DFT results

1. marcasite FeS2, ε_[010] = +1.2%, uniaxial: PET-OMAD-S+D3(BJ) (machine-learned potential) average volume per atom 12.8 Å^3/atom; vs observed: unstrained FeS2 (Pnnm): volume = 13.61 Å³/atom (diffraction)
2. Mo2Co3Al (Cmmm, #65): EAM (force field) (remark: doubtful: it relaxed to a cell whose proportions differ from the given one's by over 8%) average volume per atom 13.7 Å^3/atom
3. MgV2O5 (Cmcm, #63), at 9 GPa: SevenNet-l3i5 (machine-learned potential) average volume per atom 12.2 Å^3/atom
4. Ni7CuN2 (P4/mmm): r2SCAN average volume per atom 10.2 Å^3/atom
5. Rb3ReO4 (Imm2, #44): r2SCAN average volume per atom 22.0 Å^3/atom
6. ordered Hf0.5Ti1.5CN (Pmmm, #47), ε_biax = -1% in the (001) plane: r2SCAN average volume per atom 10.3 Å^3/atom
7. SrY2Te4 (P2/m, #10): HSE06 average volume per atom 36.9 Å^3/atom
8. In5GaP4Sb2 (Pmm2, #25), ε_biax = -0.8% in the (010) plane: MACE-MPA-0 (machine-learned potential) average volume per atom 28.2 Å^3/atom